(121) Tb3Cu4Ge4 surface [Immm] by r²SCAN -> surface energy 1.29 J m⁻²
YTiNbO6 [Pna21] by r2SCAN+U -> incompressibility 189 GPa
Ca3GeO [Pnma] by HSE -> calculated bandgap 0.65 eV; vs experimental value: Ca3GeO (Imma): optical gap 0.8 eV (from a Tauc plot for a direct gap, at room temperature, by diffuse reflectance, on a pressed powder)
ordered CuGa0.5Al0.5Se2 [I-4] by r²SCAN -> magnetization M 0.00 μB per atom
SrNiIr [Imma], V_Ni× defect by r²SCAN -> vacancy-induced Δμ_tot -0.18 Bohr magnetons
(001) Sr2PdZn surface [Amm2] by r2SCAN+rVV10 -> surface energy 0.47 J m⁻²
Mn4Pt10ZnGe [P2/m] by r²SCAN -> magnetization M 0.00 μB per atom
Ni3RhGe2 [Pmc21] by r²SCAN -> magnetization M 0.00 μB per atom
(0001) Y2Ni12P7 surface [P-6], NSP calculation by r²SCAN -> surface energy 1.59 J m⁻²
K2GeAs2 [Ibam] by DD-RSH-CAM -> calculated electronic band gap from the dielectric-dependent range-separated hybrid DD-RSH-CAM 1.97 eV
Ca3Fe2Si4O14 [C2/c] by r2SCAN+U -> shear elastic modulus 43 GPa, elastic modulus (E) 113 GPa
Ca3TlN [Pm-3m] by r2SCAN+rVV10 -> incompressibility 55 GPa